First-principles data

compound	symmetry	case	method	remark	result	experimental value
Fr2Rb6TeSe3	No. 42	-	r2SCAN	-	effective mass of electrons 0.32 mₑ	-
CdHgZn4S2Te4	C222	-	LDA	doubtful: the gap is so narrow that the bands may be inverted	effective mass of electrons 0.04 mₑ	-
Na2SrSe2	No. 164	-	PBEsol	-	mean electronic dielectric constant ε∞ 4.540; long-wavelength index of refraction (isotropic average) 2.131; birefringence (ne − no) -0.033	-
Al2AsSb	P3m1	-2.4% biaxial strain in the (10-10) plane	PBEsol	doubtful: the gap is so narrow that the bands may be crossed or inverted	calculated direct band gap 0.126 eV	-
2H-YCuO2	P63/mmc	+1% biaxial strain in the (0001) plane	AM05	-	strain energy 1.811 meV/atom; average in-plane normal stress (+ tensile, − compressive) 1.893 GPa	-
NaAgAl2S4	I-4	+2% biaxial strain in the (001) plane	r²SCAN+D3(BJ)	-	strain energy 2.082 meV/atom; average in-plane normal stress (+ tensile, − compressive) 0.777 GPa	-
Sn2PbSi5	No. 111	-0.75% uniaxial strain along [001]	HSE06	-	calculated energy band gap 0.45 eV	-
Ga2AlN3	I-4m2	-2.25% biaxial strain in the (110) plane, other dimensions held	DD-RSH-CAM	-	calculated direct band gap 4.701 eV	Ga2AlN3 (alloy, P63mc): band gap = 4.09 eV (film, photoluminescence peak)